First-principles data

CuP2Sc6 [P-62m] by PBEsol → volume 18.4 Å³/atom
sphalerite TeZn, ε_[111] = +1.6%, uniaxial by r2SCAN → static dielectric constant 10.6; vs observed: unstrained TeZn (zincblende, F-43m): static permittivity 9.7 (300 K)
Be2SSe3Zn2 [Cm] by r2SCAN → mean distance from Se to its 4 nearest neighbours 2.335 Å, mean distance from S to its 4 nearest neighbours 2.264 Å
CaF6Ti [R-3] by PBEsol → lowest optical phonon at the zone centre (negative if imaginary) 20.28 cm⁻¹
C5MoW4 [P-6m2] by r2SCAN+SOC → density of states within about 0.2 eV of the Fermi level 0.146 states/eV per atom
Fe2Ga [I4/mcm] by PBEsol+SOC → density of states within about 0.2 eV of the Fermi level 0.675 states/eV per atom, largest spin moment on one atom 2.415 μB, largest orbital moment on one atom, in size 0.079 μB
Janus SSeSn, ε_[11-20] = +3%, uniaxial by r2SCAN+rVV10 → energy relative to the unstrained cell 6.857 meV/atom, uniaxial stress, positive in tension 2.912 GPa
HgTe2Zn [R3m] by r2SCAN+D3(BJ)-ATM → volume 31.5 Å³/atom
W2Mo4Co3Ru [Amm2] by r2SCAN (remark: doubtful: the cell and its end members may not have kept one structure) → energy of mixing from WMo2Co2 and WMo2Ru2 in the I4mm structure -7.848 meV/atom
FH2MgRb [P4/mmm], ε_[110] = +0.75%, uniaxial by PBEsol+D4 → volume 13.4 Å³/atom
AuScSn [P6_3mc] by HSE06 → density of states within about 0.2 eV of the Fermi level 0.150 states/eV per atom
K2PbF2Cl2 [I4/mmm] by HSE06 → density 3.427 g/cm³, mean distance to the nearest neighbour 2.746 Å, lattice constant a 4.766 Å, lattice constant c 16.82 Å, mean distance from the K site to its 9 nearest neighbours 3.360 Å
MnTa [Pm-3m] by MS2 → volume 14.0 Å³/atom
10H-CSi [P3m1], ε_[0001] = +1%, uniaxial by r2SCAN → static dielectric constant 10.0; vs observed: unstrained CSi (cubic): static permittivity 9.72 (298 K, from infrared)
BiO6SbSr2 [R-3], at 8 GPa by PBEsol → lowest optical phonon at the zone centre (negative if imaginary) 68.14 cm⁻¹, mean electronic relative permittivity 5.052, long-wavelength refractive index (mean over directions) 2.248, birefringence (extraordinary less ordinary index) -0.106
AgLa2 [P4/mmm] by AM05 → density of states within about 0.2 eV of the Fermi level 1.401 states/eV per atom
Ga3InP2Sb2 [R3m], applied [11-20]–[1-100] shear of +3% by PET-OMAD-S (machine-learned potential) → energy relative to the unstrained cell 1.876 meV/atom, shear stress 0.762 GPa
ScPd2Zn [P4/mmm] by r2SCAN → lowest optical phonon at the zone centre (negative if imaginary) 111.1 cm⁻¹, resistivity from phonons at 300 K (in the basal plane) 29.89 μΩ cm, resistivity from phonons at 300 K (along c) 10.06 μΩ cm, electron-phonon coupling constant λ 0.321, electrons' mean free path at 300 K 7.237 nm
Nb5Ru3 [P4/mmm] by MACE-MPA-0 (machine-learned potential) (remark: doubtful: the cell is unstable against strain in DFT) → bulk modulus 218 GPa
Cd2P4SiSn [I-42m] by SG4 (remark: doubtful: the gap is so narrow that the bands may be inverted) → mean electron effective mass 0.07 m_e
Hf3SeTe2 [R32] by optB88-vdW → elastic constant C44 100.5 GPa, Poisson's ratio (Hill average) 0.262, longitudinal speed of sound in a polycrystal 4.209 km/s, transverse speed of sound in a polycrystal 2.391 km/s, elastic Debye temperature 279.6 K
AgCu2I4 [P-42m] by PBEsol → lowest optical phonon at the zone centre (negative if imaginary) 44.08 cm⁻¹
HfN2Pt3Zr4 [Fmmm] by MS-B86bl → density of states within about 0.2 eV of the Fermi level 0.815 states/eV per atom
NaLi3B2F10 [C2/m] by r2SCAN → density 2.493 g/cm³, mean distance to the nearest neighbour 1.611 Å, lattice constant a 12.85 Å, lattice constant b 5.294 Å, β of the conventional cell 113.7 °, mean distance from Li to its 6 nearest neighbours 2.074 Å
B1 CdS, ε_[001] = +1.5%, uniaxial by HSE06 (remark: without LO-TO splitting) → highest zone-center phonon frequency 137 cm-1; vs observed: CdS (F-43m): highest zone-centre phonon 246 cm⁻¹ (film, 4.1 nm, 100 K, in situ resonant Raman)
Ba3Lu2O7 [I4/mmm], at 3 GPa by PET-MAD-S 1.6 (machine-learned potential) → volume 16.2 Å³/atom
GaInN2 [I-42d], +1% (001) biaxial strain by rSCAN → calculated band gap 0.69 eV; vs observed: In0.5Ga0.5N (alloy, wurtzite, P63mc): band gap 1.75 eV (film, 295 K, optical absorption)
1T-NiTe2 [P-3m1] by r2SCAN → density of states within about 0.4 eV of the Fermi level 0.515 states/eV per atom, highest zone-centre vibration of the computed cell 221.8 cm⁻¹
AlCaOP [P6_3mc] by r2SCAN (remark: without LO-TO splitting) → highest zone-center phonon frequency 807 cm-1
SnTiS2Se2 [P3m1], at 8 GPa by TPSSh (remark: doubtful: the gap is so narrow that the bands may be crossed or inverted) → calculated band gap 0.13 eV
AgO3Se [P2_1/m], +1.5% (001) biaxial strain by r2SCAN+D4 → calculated smallest direct gap 1.095 eV
rock-salt InP, +0.5% (110) biaxial strain by TASK → calculated band gap 0.00 eV; vs observed: unstrained InP (phase not stated): band gap 1.42 eV (direct, extrapolated to 0 K (Varshni fit))